First-principles data

With HSE06, we obtain for a neutral Zn vacancy in a sheet of YZnPS (32-atom cell) a calculated widest gap near the Fermi level of 1.690 eV and a calculated gap between filled and empty levels of 0.000 eV.

With HSE06, we obtain for a neutral O vacancy in K2MgC2O6 [R-3m] (33-atom cell) a calculated widest gap near the Fermi level of 4.587 eV and a calculated gap between filled and empty levels of 4.587 eV.

Calculations on neutral zinc on the magnesium site (ZnMg) in MgZn$_{2}$O$_{3}$ [P$\bar{3}$m1] (48 atoms per supercell) with PBE0 yield a calculated widest gap near the Fermi level of 4.070 eV and a calculated gap between filled and empty levels of 4.070 eV. Measurements on MgZn2O3 (alloy, P63mc) find a band gap of 3.99 eV (film, optical transmission).

With HSE06, we obtain for a selenium atom occupying an arsenic lattice site (SeAs) in AlB$_{3}$P$_{3}$As [Pm] (substituted fraction x = 1/8) a calculated widest gap near the Fermi level of 0.863 eV and a calculated gap between filled and empty levels of 0.000 eV.